Computed values

1. Y3Zn in P4/mmm: r²SCAN volume per atom 28.3 Å3/atom
2. half-Heusler NiSiTi: rSCAN volume per atom 14.2 Å3/atom [measured: NiSiTi (Pnma): volume 13.19 Å³/atom (diffraction)]
3. CaLa2Hg3 in P4/mmm: HSE06 volume per atom 29.3 Å3/atom
4. Bi2S3 in C2/c: LDA volume per atom 26.8 Å3/atom [measured: Bi2S3 (Pnma): volume 24.91 Å³/atom (diffraction)]
5. Sn5PbAs6 in Cm: PET-MAD-S 1.6+D3(BJ) (machine-learned potential) volume per atom 28.3 Å3/atom
6. AlNi2Ru3 in P3m1: HISS volume per atom 12.3 Å3/atom
7. AgInGeO4 in I-4: PBEsol volume per atom 16.2 Å3/atom
8. F6SnSr in R-3m: LDA volume per atom 12.9 Å3/atom
9. Cd4SSeTe2 in P-42m: PBEsol volume per atom 30.1 Å3/atom
10. Pb3SSnTe3 in R3m: AM05 volume per atom 30.9 Å3/atom
11. Cu2GaNi2Zr in Imm2, -0.5% biaxial strain parallel to (001): PET-OMat-S (machine-learned potential) volume per atom 13.5 Å3/atom
12. As3In5NSb in R3m: PBEsol volume per atom 26.6 Å3/atom
13. Hf2TiS3 in P-62c: mBEEF volume per atom 16.2 Å3/atom
14. 2H-ScCuO2 in P63/mmc: PBEsol volume per atom 12.5 Å3/atom [measured: volume 12.78 Å³/atom (11 K, diffraction)]
15. Y2ScInN4 in Cmmm, -2% uniaxial strain along [010]: PBEsol volume per atom 13.0 Å3/atom
16. LaGaSe2 in Pmc21: r²SCAN volume per atom 25.1 Å3/atom